Within PET-OMAD-S (machine-learned potential), monoclinic ordered Hg$_{0.5}$Zn$_{0.5}$S$_{0.25}$Te$_{0.5}$Se$_{0.25}$ [Pm] is found to have a formation energy of -0.32 eV/atom.
rhombohedral BiTlF$_{6}$ [R$\bar{3}$] was studied in DFT (PBEsol), where its volume equals 19.4 Å³/atom.
Within evGW0@r²SCAN, BiBr₃Cl₃Li₂Rb [P1, No. 1] (under biaxial strain of -0.5% in the (100) plane) is found to have a calculated smallest direct gap of 6.050 eV.
Within HSE12, 1T-NbTe2 [P-3m1] (+2.25% uniaxial strain along [11-20]) is found to have a density of states within about 0.2 eV of the Fermi level of 0.503 states/eV per atom and a mean Fermi velocity of 5.722 10⁵ m/s.
monoclinic RhBr$_{3}$ [C2/m] (pressurized to 2 GPa) was studied in HSE06+D3, where its longest distance from Rh to its first shell of neighbours equals 2.464 Å and its change in volume equals -8.582 %.
Within DFT (r2SCAN), monoclinic H$_{2}$CdO$_{2}$ (under biaxial strain of +3% in the (001) plane) (remark: doubtful: two programs disagree under PBEsol) is found to have a longest distance from Cd to its first shell of neighbours of 2.425 Å.
monoclinic ordered Ba$_{0.25}$Sr$_{0.5}$Ca$_{0.25}$Te [P2/m] was studied in PBEsol+D3(BJ) (remark: doubtful: it includes the strain energy of another functional's geometry), where its formation energy equals -1.69 eV/atom.
hexagonal PtAuAg$_{2}$ [P$\bar{6}$m2] was studied in SevenNet-0 (machine-learned potential), where its lowest optical phonon at the zone centre (negative if imaginary) equals 27.08 cm⁻¹.
Within PET-OMAD-S (machine-learned potential), pyrite-type MgTe$_{2}$ [Pa$\bar{3}$] is found to have a shear modulus (Hill average) of 23.85 GPa, a Young's modulus (Hill average) of 59.98 GPa, an elastic constant C11 of 72.98 GPa, an elastic constant C12 of 25.28 GPa, an elastic constant C44 of 23.86 GPa and a highest zone-centre vibration of the computed cell of 226.8 cm⁻¹.
hexagonal InGeSb [P6$_{3}$mc] was studied in hybrid DFT (HSE06), where its density of states within about 0.2 eV of the Fermi level equals 0.359 states/eV per atom, its shear modulus (Hill average) equals 20.79 GPa, its Young's modulus (Hill average) equals 51.53 GPa, its elastic constant C11 equals 64.36 GPa, its elastic constant C12 equals 31.88 GPa and its elastic constant C13 equals 16.21 GPa.
Within DFT (r2SCAN), monoclinic CuNbO$_{3}$ [C2/m] (under biaxial strain of +0.8% in the (001) plane) is found to have a lattice constant a of 9.620 Å, a lattice constant b of 8.618 Å, a lattice constant c of 6.730 Å, a density of 4.868 g/cm³, a mean distance to the nearest neighbour of 1.838 Å and a shortest distance from O to its first shell of neighbours of 1.786 Å. As measured, CuNbO3 (C2/m) has a = 9.499, b = 8.439, c = 6.768 Å (powder X-ray diffraction, on the paper's own axes).
Within DFT (r2SCAN), hexagonal Y$_{2}$In [P6$_{3}$/mmc] (+2.4% [1$\bar{1}$00] uniaxial strain, lateral dimensions fixed) is found to have a density of states within about 0.2 eV of the Fermi level of 1.251 states/eV per atom, an energy relative to the unstrained cell of 4.177 meV/atom and a uniaxial stress, positive in tension of 1.979 GPa.